{"compound": "V2MoSe6", "space_group": "P-1", "method": "r²SCAN", "density of states within about 0.4 eV of the Fermi energy [states/eV per atom]": 0.466}
{"compound": "CrBiO3", "space_group": "Pm-3m", "method": "LDA", "density of states within about 0.4 eV of the Fermi energy [states/eV per atom]": 0.350, "highest spin magnetic moment among all atomic sites [Bohr magnetons]": 2.436, "experiment": "CrBiO3 (C2/c): ordered moment 2.55 μB (for Cr, by neutron diffraction)"}
{"compound": "lanthanum iron oxide", "space_group": "Pnma", "method": "GGA-PBEsol", "density of states within about 0.4 eV of the Fermi energy [states/eV per atom]": 0.565, "near-E_F spin polarization [%]": -63.74, "highest spin magnetic moment among all atomic sites [Bohr magnetons]": 2.562, "experiment": "ordered moment 4.6 μB (orthorhombic perovskite, for Fe)"}
{"compound": "SnWS4", "space_group": "P-4m2", "system": "on the lattice of TiSnS4", "method": "GGA-PBEsol", "density of states within about 0.4 eV of the Fermi energy [states/eV per atom]": 0.358}
{"compound": "FeCu12In3", "space_group": "P4/mmm", "system": "+4.5% uniaxial strain along [100], other dimensions held", "method": "HSE", "density of states within about 0.4 eV of the Fermi energy [states/eV per atom]": 0.261, "near-E_F spin polarization [%]": -10.29, "highest spin magnetic moment among all atomic sites [Bohr magnetons]": 3.414}
{"compound": "ZrTaSn2Se8", "space_group": "P2/m", "method": "rev-vdW-DF2", "density of states within about 0.4 eV of the Fermi energy [states/eV per atom]": 0.318}
{"compound": "plutonium dodecaboride", "space_group": "Fm-3m", "system": "+3% uniaxial strain along [001], other dimensions held", "method": "r²SCAN", "density of states within about 0.4 eV of the Fermi energy [states/eV per atom]": 0.166, "near-E_F spin polarization [%]": 25.39, "highest spin magnetic moment among all atomic sites [Bohr magnetons]": 4.565, "strain energy [meV per atom]": 9.752, "longitudinal stress in uniaxial tension (+) or compression (−) [GPa]": 13.02}
{"compound": "ordered NbTe1.75Se0.25", "space_group": "Cm", "method": "TPSS", "density of states within about 0.4 eV of the Fermi energy [states/eV per atom]": 0.768}
{"compound": "Rh4AuMg3", "space_group": "I41/amd", "system": "at 10 GPa", "method": "mBEEF", "density of states within about 0.4 eV of the Fermi energy [states/eV per atom]": 0.736}
{"compound": "W4Cr9", "space_group": "R-3m", "method": "rVV10", "density of states within about 0.4 eV of the Fermi energy [states/eV per atom]": 1.134}
{"compound": "Cd4MnPd5", "space_group": "P4/mmm", "system": "no spin", "method": "HSE", "remark": "doubtful: the cell isn't fully relaxed", "density of states within about 0.4 eV of the Fermi energy [states/eV per atom]": 0.405, "total energy relative to the ferromagnetically initialized calculation [meV per Mn atom]": 4627}
{"compound": "CaMgTi4O8", "space_group": "Amm2", "method": "r²SCAN", "density of states within about 0.4 eV of the Fermi energy [states/eV per atom]": 0.423}